Computed values

crystal & space group & method & result & observed \\
\hline
Zr(SeO$_{3}$)$_{2}$ & P2$_{1}$/c, #14 & r2SCAN shifted to the HSE06 gap & static refractive index n(0) 1.85; clamped-ion dielectric permittivity ε(∞) 3.43; refractive index at 589 nm 1.89; birefringence Δn at long wavelengths 0.150; birefringence (λ = 589 nm) 0.162; Abbe coefficient 33 & - \\
PrSmO$_{2}$Cl$_{2}$ & P4mm, #99 & r2SCAN shifted to the HSE06 gap & static refractive index n(0) 1.99; clamped-ion dielectric permittivity ε(∞) 3.94; refractive index at 589 nm 2.02; birefringence Δn at long wavelengths 0.039; birefringence (λ = 589 nm) 0.041; Abbe coefficient 43 & - \\
monoclinic Eu$_{2}$SiO$_{4}$ & - & r2SCAN shifted to the HSE06 gap & static refractive index n(0) 1.95; clamped-ion dielectric permittivity ε(∞) 3.79; refractive index at 589 nm 2.03; birefringence Δn at long wavelengths 0.030; birefringence (λ = 589 nm) 0.043; direct-transition absorption onset at α = 1 × 10⁴ cm⁻¹ 2.96 eV & refractive index = 1.886 (at 589 nm, least principal value, 295 K, interference microscopy on immersed wedges) \\
Ra3HgGe2O8 & P-3m1 & r2SCAN shifted to the HSE06 gap & static refractive index n(0) 1.94; clamped-ion dielectric permittivity ε(∞) 3.76; refractive index at 589 nm 1.99; birefringence Δn at long wavelengths 0.071; birefringence (λ = 589 nm) 0.078; Abbe coefficient 25 & - \\
Tl$_{5}$AcS$_{4}$ & C2/m, #12 & r2SCAN+rVV10 shifted to the HSE06 gap & static refractive index n(0) 2.97; clamped-ion dielectric permittivity ε(∞) 8.83; refractive index at 589 nm 3.74; birefringence Δn at long wavelengths 0.112; birefringence (λ = 589 nm) 0.369; direct-transition absorption onset at α = 1 × 10⁴ cm⁻¹ 1.92 eV & - \\
Na2WS4 & I-42m & r2SCAN+rVV10 shifted to the HSE06 gap & static refractive index n(0) 2.33; clamped-ion dielectric permittivity ε(∞) 5.44; refractive index at 589 nm 2.70; birefringence Δn at long wavelengths 0.003; birefringence (λ = 589 nm) 0.045; direct-transition absorption onset at α = 1 × 10⁴ cm⁻¹ 2.16 eV & - \\
CuAuSe$_{2}$S$_{2}$ & P2$_{1}$/m, #11 & r2SCAN shifted to the HSE06 gap & static refractive index n(0) 3.67; clamped-ion dielectric permittivity ε(∞) 13.4; refractive index at 589 nm 4.50; birefringence Δn at long wavelengths 0.851; birefringence (λ = 589 nm) 2.207; direct-transition absorption onset at α = 1 × 10⁴ cm⁻¹ 1.23 eV & - \\
Si & P2$_{1}$/m, #11 & r2SCAN shifted to the HSE06 gap & static refractive index n(0) 3.36; clamped-ion dielectric permittivity ε(∞) 11.3; refractive index at 589 nm 3.85; birefringence Δn at long wavelengths 0.137; birefringence (λ = 589 nm) 0.288; direct-transition absorption onset at α = 1 × 10⁴ cm⁻¹ 2.00 eV & Si (Fd-3m): electronic permittivity = 12.1; Si (diamond, Fd-3m): refractive index = 3.45 (298 K) \\